{"compound": "Cu2CdSiSeTe3", "space_group": "Cm", "system": "-1% uniaxial strain along [100]", "method": "HSE06", "longest Se–neighbour distance in the first coordination sphere [Å]": 2.703, "average lateral strain [%]": 0.311}
{"compound": "Ru1 Ta2", "space_group": "P-3m1", "method": "r²SCAN-L", "DOS within ~0.2 eV of EF [states/eV per atom]": 0.383}
{"compound": "B4 N3 P1", "space_group": "P3m1", "method": "PET-OMat-S (machine-learned potential)", "remark": "without LO-TO splitting", "highest-frequency Γ mode without LO–TO splitting [cm^-1]": 1105}
{"compound": "Ru3 W1", "space_group": "P63/mmc", "method": "HSE06", "remark": "doubtful: it includes the strain energy of another functional's geometry", "enthalpy of formation [eV per atom]": -0.08}
{"compound": "Cs2Ac2SeS3", "space_group": "Pm", "system": "+0.8% uniaxial strain along [100]", "method": "r2SCAN", "remark": "without LO-TO splitting", "highest-frequency Γ mode without LO–TO splitting [cm^-1]": 230}
{"compound": "Zr2CuZn", "space_group": "P4/mmm", "method": "AM05", "DOS within ~0.2 eV of EF [states/eV per atom]": 0.944, "mean carrier speed at the Fermi energy [10⁵ m/s]": 2.551}
{"compound": "Ga2Al2N3As", "space_group": "Cmm2", "method": "HSE06", "frequency of the lowest Γ-point optical mode (negative values denote imaginary frequencies) [cm^-1]": 139.6}
{"compound": "Co1 Mg1 Zr1", "space_group": "Cmcm", "system": "at 3 GPa", "method": "PBEsol", "V/N [Å3/atom]": 17.4}
{"compound": "Cu1 Y3", "space_group": "P4/mmm", "method": "HSE06", "remark": "doubtful: it includes the strain energy of another functional's geometry", "enthalpy of formation [eV per atom]": -0.09}
{"compound": "Ga3 Pt1 Ta2", "space_group": "R-3m", "system": "at the lattice parameters of Ta2PtCu3", "method": "PET-OMat-S (machine-learned potential)", "frequency of the lowest Γ-point optical mode (negative values denote imaginary frequencies) [cm^-1]": 46.76}
{"compound": "Ba1 In2 O4", "space_group": "P6322", "observed": "Ba1 In2 O4 (monoclinic, P21/c): band gap = 2.8 eV (powder, diffuse reflectance)", "method": "MVS", "calculated bandgap energy [eV]": 2.21}
{"compound": "Br6 Cs1 In1 Sr1", "space_group": "P312", "method": "PBEsol", "bulk modulus K [GPa]": 11}
{"compound": "Al8 Rh1 Ti2", "space_group": "P4/mmm", "method": "r2SCAN", "theoretical density [g cm⁻³]": 3.952, "⟨dNN⟩ [Å]": 2.648, "lattice parameter a [Å]": 4.064, "lattice constant c [Å]": 10.54, "mean bond length between the Rh site and its 8 nearest neighbours [Å]": 2.466}
{"compound": "L11 AuCu", "observed": "AuCu (P4/mmm): volume = 14.39 Å³/atom (diffraction)", "method": "HSE06", "V/N [Å3/atom]": 15.1}
{"compound": "ordered Ba0.5Ca0.5O2", "space_group": "Cmmm", "method": "PBEsol", "maximum zone-centre vibrational frequency of the computational cell [cm^-1]": 937.9}
{"compound": "Be1 Cd2 Hg1 S4", "space_group": "Pmm2", "method": "HSE06", "theoretical density [g cm⁻³]": 5.249, "⟨dNN⟩ [Å]": 2.332, "lattice parameter a [Å]": 3.925, "b-axis length [Å]": 7.950, "lattice constant c [Å]": 5.705, "mean bond length between the Be site and its 4 nearest neighbours [Å]": 2.181}
{"compound": "Al2 Ir1 V1", "space_group": "P4/mmm", "method": "HSE06", "bulk modulus K [GPa]": 200}
{"compound": "Mo1 Pd1 Zr2", "space_group": "P4/mmm", "system": "at the lattice parameters of Ta2MoPd", "method": "vdW-DF2", "calculated bandgap energy [eV]": 0.00}
{"compound": "Cs1 Sb1 Te2", "space_group": "R3m", "method": "GW (G0W0@HSE06)", "calculated smallest valence-to-conduction band gap at the same k-point [eV]": 1.885}
{"compound": "Mg5 O6 Zn1", "space_group": "P-6m2", "system": "+2% (11-20) biaxial strain, out-of-plane dimension fixed", "method": "r2SCAN", "ΔE vs. the undeformed cell [meV atom⁻¹]": 7.849, "half-trace of the in-plane stress tensor (compression negative) [GPa]": 5.931}
{"compound": "O4 Sn1 Zn2", "space_group": "I41/amd", "system": "at 9 GPa", "observed": "O4 Sn1 Zn2 (spinel, Fd-3m) at ambient pressure: density = 6.393 g/cm³ (X-ray density)", "method": "r2SCAN", "theoretical density [g cm⁻³]": 7.361, "⟨dNN⟩ [Å]": 2.025, "mean bond length between the Sn site and its 4 nearest neighbours [Å]": 2.005}
{"compound": "Hf2 O9 Pb1 Sr3", "space_group": "P-3m1", "method": "r2SCAN", "remark": "without LO-TO splitting", "highest-frequency Γ mode without LO–TO splitting [cm^-1]": 845}
{"compound": "Al5 Ga1", "space_group": "Cmmm", "method": "PBEsol", "V/N [Å3/atom]": 16.3}
{"compound": "Br1 H3 K4", "space_group": "Pmmm", "method": "PET-MAD-S 1.6 (machine-learned potential)", "bulk modulus K [GPa]": 15}